Experiment gives Na2O4S (oF56, Fddd) a = 5.86 Å (on the paper's own axes). Experiment gives unstrained Na2O4S (Fddd) a density of 2700 kg/m³ (323 to 373 K). r²SCAN gives thenardite (Na2O4S) (space group Fddd, no. 70) (biaxial ε_∥ = +3%, (001) plane) a lattice parameter a of 6.012 Å, a unit-cell edge length b of 9.981 Å, a c-axis length of 12.09 Å, a density of 2.602 g cm⁻³, a mean distance to the closest neighbouring atom of 1.716 Å and a minimum first-shell distance around Na of 2.298 Å.
GGA-PBEsol predicts that a two-dimensional structure of AlB3N2P2 (in-plane strain: -1.5%, biaxial) (remark: doubtful) has an electron affinity χ of 3.79 eV.
GGA-PBEsol predicts that trigonal C4HfNbSi2 (space group P3m1, no. 156) has a density of states within about 0.4 eV of the Fermi energy of 0.266 states/eV per atom.
GGA-PBE predicts that hexagonal Ga2InN3 (space group P63mc, no. 186) ((0001) plane strained biaxially by -1.5%, remaining dimensions unchanged) has a calculated direct gap E_g,dir of 0.502 eV.
AM05 predicts that BaAg2O2 (space group P-3m1) has a mean atomic volume of 16.9 A^3/atom.
SCAN predicts that monoclinic La3O6Y (space group Pm, no. 6) ((001) plane strained biaxially by -1.5%, remaining dimensions unchanged) (remark: doubtful) has a hole effective mass (harmonic mean over directions) of 1.613 m_0.
MACE-MPA-0 (machine-learned potential) predicts that AlC2Ta3 MAX phase ([0001] axis strained uniaxially by -1.5%) has an energy relative to the unstrained structure of 2.954 meV atom⁻¹ and a stress along the uniaxial loading direction (positive for tension) of -4.851 GPa.
In the lab, unstrained BaZr0.5Sn0.5O3 (alloy, Pm-3m) shows a band gap of 4.2 eV (UV-vis diffuse reflectance at room temperature). HSE06@PBE predicts that tetragonal Ba2O6SnZr (space group P4/mmm, no. 123) (in the Pb2ZrSnO6 lattice) has a calculated direct gap E_g,dir of 4.756 eV.